First-principles data

Task: estimate the hybrid DFT (HSE06) result for ordered Ag2CdSiSe0.5S3.5 (space group No. 6).
Answer: volume 22.9 Å³/atom

When unstrained GeO2 (P42/mnm) is measured, the volume is 9.26 Å³/atom (diffraction).
Q: What does r²SCAN-L give for α-cristobalite GeO2 (uniaxially strained by +0.75% along [100])?
A: The volume is 14.4 Å³/atom.

Experimentally, AgSrP (P63/mmc) has a volume of 23.09 Å³/atom (diffraction).
Task: estimate the PET-OMAD-S (machine-learned potential) result for AgSrP (space group No. 187).
Answer: volume 22.8 Å³/atom

Task: estimate the SevenNet-l3i5 (machine-learned potential) result for CdBaTe2 (space group No. 119).
Answer: volume 37.1 Å³/atom

Q: What does DFT (PBEsol) give for AuIn4Sb5 (space group No. 160)?
A: The volume is 33.2 Å³/atom.

Task: estimate the DFT (r2SCAN) result for Mg2CaEu3 (space group No. 123).
Answer: volume 36.9 Å³/atom

Q: What does hybrid DFT (HSE06) give for Ti2SrN3 (space group No. 71)?
A: The volume is 12.4 Å³/atom.

Q: What does r²SCAN-L give for ordered Mg0.4Cd0.6S0.8Se0.2 (space group No. 44) (-0.75% (001) biaxial strain)?
A: The volume is 24.8 Å³/atom.

As measured, TiRuSi (Ima2) has a volume of 14.16 Å³/atom (diffraction).
Task: estimate the TM result for TiRuSi (space group I4mm).
Answer: volume 13.7 Å³/atom

Task: estimate the DFT (r2SCAN) result for GaCu2Rh (space group No. 123) (uniaxially strained by +1% along [110]).
Answer: volume 12.7 Å³/atom

Q: What does DFT (r2SCAN) give for ordered PbS0.5Se0.25Te0.25 (space group No. 119) (at 1 GPa)?
A: The volume is 29.0 Å³/atom.

Task: estimate the HISS result for SrAgO2 (space group P4/mmm) (-0.8% uniaxial strain along [001]).
Answer: volume 14.5 Å³/atom

Q: What does DFT (PBEsol) give for TaP2 (space group P-1)?
A: The volume is 15.6 Å³/atom.

Q: What does hybrid DFT (HSE06) give for Al2LiLu3 (space group No. 123)?
A: The volume is 22.6 Å³/atom.

Q: What does DFT-LDA give for FeCr3Mo2 (space group No. 166) (at 8 GPa)?
A: The volume is 11.8 Å³/atom.

Task: estimate the DFT (PBEsol) result for AlSc2YN4 (space group No. 65).
Answer: volume 11.2 Å³/atom

Task: estimate the PBEsol+D3(BJ) result for BTeF (space group No. 38) (remark: doubtful: it relaxed to a cell whose proportions differ from the given one's by over 8%).
Answer: volume 22.1 Å³/atom

Q: What does DFT (r2SCAN) give for Al4CdP4Te (space group No. 160) (uniaxially strained by -1% along [11-20])?
A: The volume is 22.7 Å³/atom.

Q: What does TPSS give for B2Al4AsSb5 (space group No. 156)?
A: The volume is 24.9 Å³/atom.

Q: What does MS-B86bl give for WLuMgCaO6 (space group No. 8) (remark: doubtful: the cell isn't fully relaxed)?
A: The volume is 12.5 Å³/atom.

Q: What does PET-OMAD-S (machine-learned potential) give for TiNbC2 (space group No. 59)?
A: The volume is 10.5 Å³/atom.

Task: estimate the hybrid DFT (HSE06) result for NiRh2YB (space group No. 123).
Answer: volume 13.7 Å³/atom

Q: What does PET-OMat-S (machine-learned potential) give for ScZnGaO4 (space group Imma)?
A: The volume is 11.6 Å³/atom.

Task: estimate the DFT-LDA result for V2Pt3 (space group I4/mmm).
Answer: volume 13.8 Å³/atom

Task: estimate the SevenNet-l3i5 (machine-learned potential) result for Cs4BeAs2 (space group R-3m).
Answer: volume 45.9 Å³/atom

Q: What does optB88-vdW give for Sr4TeSI2 (space group No. 10)?
A: The volume is 36.0 Å³/atom.

Q: What does DFT (PBEsol) give for ZrSiC2 (space group No. 156) (-2.4% (0001) biaxial strain)?
A: The volume is 12.8 Å³/atom.

Task: estimate the DFT (PBEsol) result for Sr2GeO4 (space group No. 139).
Answer: volume 12.8 Å³/atom

Task: estimate the BLYP+D3(BJ) result for ordered In0.2Al0.8P (space group No. 160) (-0.5% (0001) biaxial strain).
Answer: volume 21.4 Å³/atom

Q: What does DFT-LDA give for GeTiS2Se2 (space group No. 156)?
A: The volume is 19.6 Å³/atom.

Task: estimate the DFT (r2SCAN) result for Ga3Co4Ge (space group No. 123) (uniaxially strained by +0.5% along [110]).
Answer: volume 11.7 Å³/atom

Q: What does DFT (r2SCAN) give for Bi3In2Ga3Sb2 (space group No. 5)?
A: The volume is 33.1 Å³/atom.